Simulation summary

Q: What does DFT-LDA give for Sn substituting for Ga (next to 8 Ga, 2 Mg and 2 Zn) in MgZnGa6 in P4/mmm (1 in 24) (remark: doubtful: it includes the strain energy of another functional's geometry)?
A: The substitution energy is 0.19 eV.

Task: estimate the GGA-PBEsol result for an indium atom occupying a thallium lattice site in Hf2TlC MAX phase (1/8 substitution).
Answer: density of states within about 0.4 eV of the Fermi level 0.265 states/eV per atom

Q: What does HISS give for the (001) facet of monoclinic Mg4Co in C2/c (film thickness 7.8 Å) (remark: doubtful)?
A: The work function is 3.39 eV.

Q: What does r2SCAN+SOC give for a neutral selenium monovacancy in tetragonal Sc5Se4 in I4/m (simulation box of 27 atoms)?
A: The density of states within about 0.4 eV of the Fermi level is 0.871 states/eV per atom.

Task: estimate the r²SCAN result for a silicon atom occupying a germanium lattice site in tetragonal La4GeAs2 in I-42d (1/4 substitution).
Answer: density of states within about 0.4 eV of the Fermi level 0.804 states/eV per atom

Task: estimate the r²SCAN result for a neutral hafnium monovacancy (site 2 of 2) in monoclinic YSc2Hf3N6 in C2/m (simulation box of 36 atoms).
Answer: density of states within about 0.4 eV of the Fermi level 0.188 states/eV per atom

Q: What does HISS give for CaMg2PBi in P3m1?
A: The computed band gap is 1.44 eV.

Task: estimate the HSE result for fergusonite YTaO4 in C2/c.
Answer: lattice constant a 6.964 Å, lattice constant b 10.95 Å and lattice constant c 5.048 Å
When it is measured, b = 10.931 Å (powder X-ray diffraction, on the paper's own axes).

Q: What does GGA-PBEsol give for Ti substituting for W in scheelite-type BaWO4 in I41/a (1 in 8)?
A: The net spin moment of the cell is 2 μB and the largest spin moment on one atom is 0.402 μB.

Q: What does r2SCAN+D3(BJ)-ATM give for the (11-20) facet of trigonal BaVRuO6 in P312 (film thickness 7.7 Å) (remark: not the ground state)?
A: The net magnetic moment is 0.11 μB/atom.

Q: What does r2SCAN+rVV10 give for a vanadium atom occupying a chromium lattice site (site 1 of 2) in triclinic Cr3Se4 in P-1 (1/12 substitution)?
A: The density of states within about 0.4 eV of the Fermi level is 0.266 states/eV per atom, the spin polarisation near the Fermi level is 13.22 %, the net spin moment of the cell is 0.971 μB and the largest spin moment on one atom is 3.333 μB.

Task: estimate the r²SCAN result for a titanium atom occupying a tantalum lattice site (site 3 of 3) in rhombohedral Ta3WO6 in R3 (1/12 substitution).
Answer: substitution energy -2.54 eV

Task: estimate the r2SCAN+D3(BJ)-ATM result for Zr substituting for Ti in L12 TiAl3 in Pm-3m (1 in 8).
Answer: density of states within about 0.4 eV of the Fermi level 0.496 states/eV per atom

Q: What does WC give for NiSnF6 in R-3?
A: The largest spin moment on one atom is 1.687 μB.

Task: estimate the WC result for triclinic InGaAl4P6 in P1 (remark: doubtful: it includes the strain energy of another functional's geometry).
Answer: formation energy -0.50 eV/atom

Q: What does MACE-MPA-0 (machine-learned potential) give for a neutral aluminum-on-cobalt antisite defect in tetragonal CoAl2 in P4/mmm (Al-rich environment, 24 atoms per supercell)?
A: The formation energy is 0.98 eV.

Task: estimate the HSE result for the (110) facet of tetragonal MgZrNi2Bi2 in I-42d (film thickness 8.7 Å).
Answer: computed band gap 0.33 eV

Task: estimate the r²SCAN result for the neutral zirconium self-interstitial in monoclinic MgZr3Pt2PdIn2 in Cm (27-atom simulation cell, with respect to the elemental phases).
Answer: formation energy 3.54 eV

Task: estimate the HSE result for the neutral cesium self-interstitial in trigonal CsVS2O8 in P-3 (simulation box of 36 atoms) (remark: doubtful).
Answer: computed widest gap near the Fermi level 2.520 eV

Q: What does DD-RSH-CAM give for rhombohedral Ba2La2NiTe2O12 in R-3?
A: The computed widest gap near the Fermi level is 5.953 eV, the computed gap between filled and empty levels is 5.953 eV and the largest spin moment on one atom is 1.860 μB.

Task: estimate the r²SCAN result for a neutral nickel monovacancy in tetragonal BaCa2LaNi in P4/mmm (simulation box of 30 atoms).
Answer: mean outward shift of the defect site's first shell of neighbours 0.078 Å and largest shift of a host atom 0.150 Å

Q: What does r²SCAN give for neutral interstitial boron in hexagonal TaSnSe2 in P63/mmc (32-atom simulation cell, with respect to the elemental phases) (remark: doubtful: the cells may differ in a second way, such as a distortion that only some of them made, so their differences needn't come from the stated change)?
A: The formation energy is 2.37 eV.

Q: What does GGA-PBEsol give for a neutral yttrium monovacancy in cubic YSc7 in Fm-3m (simulation box of 32 atoms)?
A: The density of states within about 0.4 eV of the Fermi level is 1.852 states/eV per atom.

Task: estimate the GGA-PBEsol result for a neutral arsenic monovacancy (site 1 of 3) in tetragonal La2Cu3AuAs4 in P-4m2 (simulation box of 40 atoms).
Answer: mean outward shift of the defect site's first shell of neighbours -0.029 Å and largest shift of a host atom 0.154 Å